First-principles data

Within GGA-PBEsol, Ca6HfO8 (Fm-3m) is found to have a formation energy of -3.16 eV/atom.

Within r²SCAN+SOC, TiNb3C2N2 (I4/mmm) (remark: doubtful: it includes the strain energy of another functional's geometry) is found to have a formation energy of -1.09 eV/atom.

Sn3SeS (Cmcm) was studied in GGA-PBEsol, where its formation energy equals -0.23 eV/atom.

Within TM, CdPt5Sb (P4/mmm) is found to have a formation energy of -0.26 eV/atom.

Within HSE, LaAu2Si2 (I4/mmm) is found to have a formation energy of -0.70 eV/atom.

Within rMS-RPBEl, InAg6Al (P4/mmm) is found to have a formation energy of -0.08 eV/atom.

Within r²SCAN, YCu2Si2 (I4/mmm) is found to have a formation energy of -0.64 eV/atom.

Within MS-PBEl, Nb2CuSi2 (Immm) is found to have a formation energy of -0.49 eV/atom.

WPt3S8 (P-3m1) was studied in rev-vdW-DF2, where its formation energy equals -0.53 eV/atom.

Within r²SCAN+rVV10+SOC, LaAuZn2Ga (I4mm) is found to have a formation energy of -0.61 eV/atom.

La2SeO5 (Aem2) was studied in SevenNet-l3i5+D3(BJ) (machine-learned potential), where its formation energy equals -2.63 eV/atom.

Within optB86b-vdW, rubidium carbodiimide (C2/m) is found to have a formation energy of -0.59 eV/atom.

Within WC, LuAl3O6 (R3) (remark: doubtful: it includes the strain energy of another functional's geometry) is found to have a formation energy of -3.14 eV/atom.

GaAl4N5 (I4/m) was studied in rSCAN (remark: doubtful: it includes the strain energy of another functional's geometry), where its formation energy equals -1.26 eV/atom.

AlRh (I4_1/amd) was studied in SCAN (remark: doubtful: it includes the strain energy of another functional's geometry), where its formation energy equals -0.90 eV/atom. As measured, AlRh (Pm-3m) has a formation enthalpy of -1.102 eV/atom (powder, direct synthesis calorimetry).

Within GGA-PBEsol, Cu3Ge (Pm-3m) is found to have a formation energy of -0.01 eV/atom.

RbNbSe3 (Cmc2_1) was studied in GGA-PBEsol, where its formation energy equals -0.94 eV/atom.

ZnScSe2 (R-3m) was studied in GGA-PBEsol, where its formation energy equals -1.03 eV/atom.

In2Ga3P3Se3 (Pmm2) was studied in HSE (remark: doubtful: it includes the strain energy of another functional's geometry), where its formation energy equals -0.54 eV/atom.

Hf2As (I4/mmm) was studied in HSE (remark: doubtful: it includes the strain energy of another functional's geometry), where its formation energy equals -0.64 eV/atom.

HfZn5 (Cmmm) was studied in r²SCAN, where its formation energy equals -0.13 eV/atom.

BiInSb2S6 (Cm) was studied in r²SCAN+D3(BJ), where its formation energy equals -0.49 eV/atom.

Ba2Au2SnSbGe4 (Amm2) was studied in optB86b-vdW (remark: doubtful: it includes the strain energy of another functional's geometry), where its formation energy equals -0.51 eV/atom.

Li4SrAs2 (R-3m) was studied in DFT-LDA, where its formation energy equals -0.95 eV/atom.